Computed values

- ordered GaTe0.5Se0.5 (R3m, #160), under 8 GPa: revPBE+D3(BJ) (remark: without LO-TO splitting) highest Γ-point phonon frequency 331 cm⁻¹
- HfSSe (P3m1), +1.5% biaxial strain in the (0001) plane: PBE+D3(BJ) (remark: without LO-TO splitting) highest Γ-point phonon frequency 295 cm⁻¹
- 1T-tin(IV) selenide (P-3m1, #164), -1% axial strain in the [1-100] direction: PBE+D3(BJ) (remark: without LO-TO splitting) highest Γ-point phonon frequency 242 cm⁻¹
- BiAsSe2Te (R3m): PET-OMAD-S+D3(BJ) (machine-learned potential) (remark: without LO-TO splitting) highest Γ-point phonon frequency 204 cm⁻¹
- Sn6SSe2Te3 (C2/m, #12): PET-OMAD-S (machine-learned potential) (remark: without LO-TO splitting) highest Γ-point phonon frequency 141 cm⁻¹
- Al4SbPAs2 (Pm, #6): PET-OMat-S (machine-learned potential) (remark: without LO-TO splitting) highest Γ-point phonon frequency 391 cm⁻¹
- germanium: LDA (remark: without LO-TO splitting) highest Γ-point phonon frequency 296 cm⁻¹ [experiment: highest zone-centre phonon = 300.5 cm⁻¹ (diamond cubic, 300 K, micro-Raman spectroscopy)]
- titanium mononitride: PBEsol (remark: without LO-TO splitting) highest Γ-point phonon frequency 536 cm⁻¹
- gallium orthoniobate (I-4m2, #119): MACE-MPA-0 (machine-learned potential) (remark: without LO-TO splitting) highest Γ-point phonon frequency 621 cm⁻¹
- Sr2BiH (P4/mmm): PBE (remark: without LO-TO splitting) highest Γ-point phonon frequency 591 cm⁻¹
- TiTaHf2Si4 (Pm, #6): SevenNet-0 (machine-learned potential) (remark: without LO-TO splitting) highest Γ-point phonon frequency 382 cm⁻¹
- Ga3TiN4 (Pm-3m, #221): GFN1-xTB (tight binding) (remark: without LO-TO splitting) highest Γ-point phonon frequency 416 cm⁻¹
- aluminium arsenide, +2.4% axial strain in the [001] direction: LDA (remark: without LO-TO splitting) highest Γ-point phonon frequency 358 cm⁻¹ [experiment: unstrained AlAs (zinc blende, F-43m): highest zone-centre phonon = 363 cm⁻¹ (Raman)]
- ordered Cd0.2Hg0.8S (P3m1, #156): PET-OMat-S (machine-learned potential) (remark: without LO-TO splitting) highest Γ-point phonon frequency 271 cm⁻¹
- GaKGeO4 (P6_3, #173): MACE-MPA-0+D3(BJ) (machine-learned potential) (remark: without LO-TO splitting) highest Γ-point phonon frequency 918 cm⁻¹
- HfSnO4 (Cmmm, #65): LDA (remark: without LO-TO splitting) highest Γ-point phonon frequency 781 cm⁻¹
- aluminum orthophosphate (I-4, #82), +2.4% axial strain in the [110] direction: PBEsol (remark: without LO-TO splitting) highest Γ-point phonon frequency 1102 cm⁻¹
- LaSc4InN6 (C2/m): MACE-MPA-0+D3(BJ) (machine-learned potential) (remark: without LO-TO splitting) highest Γ-point phonon frequency 609 cm⁻¹
- cubic perovskite caesium magnesium fluoride, under biaxial strain of +2.4% in the (001) plane, other dimensions fixed: PBEsol (remark: without LO-TO splitting) highest Γ-point phonon frequency 303 cm⁻¹
- Pd2PtNi5 (P4/mmm): SevenNet-l3i5 (machine-learned potential) (remark: without LO-TO splitting) highest Γ-point phonon frequency 224 cm⁻¹
- GaBiS3 (R3c, #161), cell parameters taken from BiInS3: PBEsol (remark: without LO-TO splitting) highest Γ-point phonon frequency 291 cm⁻¹
- beta-moly disilicide (P6_222, #180), +1.6% axial strain in the [1-100] direction: PET-OMAD-S (machine-learned potential) (remark: without LO-TO splitting) highest Γ-point phonon frequency 405 cm⁻¹ [experiment: unstrained MoSi2 (I4/mmm): highest zone-centre phonon = 440 cm⁻¹ (Raman scattering)]
- MgZnSe2 (R3m): PBEsol (remark: without LO-TO splitting) highest Γ-point phonon frequency 323 cm⁻¹
- β-germanium(IV) nitride: LDA (remark: without LO-TO splitting) highest Γ-point phonon frequency 913 cm⁻¹ [experiment: Ge3N4 (Fd-3m): highest zone-centre phonon = 856 cm⁻¹ (powder, Raman spectroscopy)]
- Ni2CoMn (F-43m, #216): PET-OMat-S (machine-learned potential) (remark: without LO-TO splitting) highest Γ-point phonon frequency 245 cm⁻¹
- CsCrS2 (R-3m): MACE-MPA-0 (machine-learned potential) (remark: without LO-TO splitting) highest Γ-point phonon frequency 297 cm⁻¹
- FeScBi2O6 (Cm, #8): MACE-MPA-0 (machine-learned potential) (remark: without LO-TO splitting) highest Γ-point phonon frequency 614 cm⁻¹
- W4Mo (R-3m), +2% biaxial strain in the (0001) plane: PET-OMAD-S (machine-learned potential) (remark: without LO-TO splitting) highest Γ-point phonon frequency 231 cm⁻¹
- ordered Sn0.3Ge0.3Si0.4 (Imm2, #44): GFN1-xTB (tight binding) (remark: without LO-TO splitting) highest Γ-point phonon frequency 355 cm⁻¹
- ordered In0.5Ga0.5Se, free-standing 2D crystal, ε_biax = +1% in plane: MACE-MPA-0 (machine-learned potential) (remark: without LO-TO splitting) highest Γ-point phonon frequency 245 cm⁻¹
- rock-salt indium(III) arsenide (Fm-3m, #225), +1.6% (111) biaxial strain: PBEsol (remark: without LO-TO splitting) highest Γ-point phonon frequency 118 cm⁻¹ [experiment: unstrained InAs (zincblende, F-43m): highest zone-centre phonon = 217.4 cm⁻¹ (300 K, polarized micro-Raman)]
- AlZnScO4 (R3m, #160), -3% (0001) biaxial strain: rigid-ion Morse (force field) (remark: without LO-TO splitting) highest Γ-point phonon frequency 828 cm⁻¹